Task: estimate the r2SCAN+rVV10 result for AgCdBS3 (space group No. 9).
Answer: theoretical band-gap energy 1.83 eV

Q: What does HSE06 give for Ca2MgN2 (space group No. 14)?
A: The theoretical band-gap energy is 2.42 eV.

Q: What does HSE06 give for Sr2OBr2 (space group No. 72)?
A: The theoretical band-gap energy is 4.76 eV.

Task: estimate the r2SCANh result for LiSr2Al(CN2)4 (space group I-42m).
Answer: theoretical band-gap energy 4.38 eV

Task: estimate the PBE0 result for CaFe2O4-type BaLa2O4.
Answer: theoretical band-gap energy 5.31 eV

Q: What does r2SCAN give for GdB3O6 (space group No. 188)?
A: The theoretical band-gap energy is 4.46 eV.

Task: estimate the HSE06 result for Te7S2 (space group No. 5).
Answer: theoretical band-gap energy 0.87 eV

Q: What does HSE06 give for ReOs2GaGe4 (space group No. 34)?
A: The theoretical band-gap energy is 1.23 eV.

Task: estimate the r2SCAN+rVV10 result for NaCaSnCl5 (space group No. 1).
Answer: theoretical band-gap energy 2.99 eV

Experimentally, AgBiSe2 (P-3m1) has a band gap of 0.6 eV (at an unstated temperature).
Task: estimate the HSE06 result for beta-AgBiSe2.
Answer: theoretical band-gap energy 0.70 eV

Q: What does r2SCAN give for Ba2CrOsO6 (space group No. 225)?
A: The theoretical band-gap energy is 1.09 eV.

Task: estimate the HSE06 result for Li2SiS3 (space group Cmc21).
Answer: theoretical band-gap energy 4.14 eV

Q: What does HSE06 give for GeB2O5 (space group C2)?
A: The theoretical band-gap energy is 6.35 eV.

Task: estimate the HSE06 result for Ge3O3N2 (space group No. 36).
Answer: theoretical band-gap energy 4.28 eV

Task: estimate the HSE06 result for CdBe4Te5 (space group I-4m2).
Answer: theoretical band-gap energy 2.50 eV

Q: What does HSE06 give for Ba2LaAs2Cl (space group No. 164)?
A: The theoretical band-gap energy is 1.09 eV.

Q: What does HSE06 give for BeAl2SiO6 (space group I41/amd)?
A: The theoretical band-gap energy is 7.80 eV.

Task: estimate the HSE06 result for Zn3AsP (space group No. 25).
Answer: theoretical band-gap energy 0.00 eV

Q: What does r2SCAN give for ZnBe3Te4 (space group No. 217)?
A: The theoretical band-gap energy is 2.38 eV.

Task: estimate the DD-r2SCANH with spin-orbit coupling result for Na2BiAsS4 (space group No. 1).
Answer: theoretical band-gap energy 1.22 eV

Q: What does r2SCAN+rVV10 give for Li2Ca(O2)2 (space group C2/m)?
A: The theoretical band-gap energy is 2.58 eV.

Task: estimate the HSE06 result for YInN2 (space group No. 166).
Answer: theoretical band-gap energy 2.74 eV

Q: What does r2SCAN0 give for GeSiO4 (space group I-4)?
A: The theoretical band-gap energy is 8.12 eV.

Task: estimate the HSE06 result for Y2WO6 (space group No. 19).
Answer: theoretical band-gap energy 5.01 eV

Experimentally, AgCd2GaS4 (Pmn21) has a band gap of 2.28 eV (single crystal, 297 K, optical absorption edge).
Task: estimate the HSE06+D3 result for wurtz-stannite AgCd2GaS4.
Answer: theoretical band-gap energy 2.32 eV

Task: estimate the r2SCAN result for TiRuAl2Si2 (space group F222).
Answer: theoretical band-gap energy 0.00 eV

Task: estimate the r2SCAN result for CuNi6O12 (space group No. 44).
Answer: theoretical band-gap energy 0.00 eV

Experimentally, InGaP2 (phase not stated) has a band gap of 1.83 eV (p-type layer in tandem cell).
Q: What does HSE06 give for InGaP2 (space group Pmn21)?
A: The theoretical band-gap energy is 1.73 eV.

Q: What does HSE06 give for Li2Ag4PbBr8 (space group No. 164)?
A: The theoretical band-gap energy is 3.04 eV.

Q: What does HSE06 give for BaGeO(TeO3)2 (space group No. 40)?
A: The theoretical band-gap energy is 3.55 eV.

Task: estimate the r2SCANh result for GaAlGe2Si4Te2 (space group No. 160).
Answer: theoretical band-gap energy 1.36 eV

Q: What does HSE06 give for Ba3Sn2O5S2 (space group No. 123)?
A: The theoretical band-gap energy is 1.50 eV.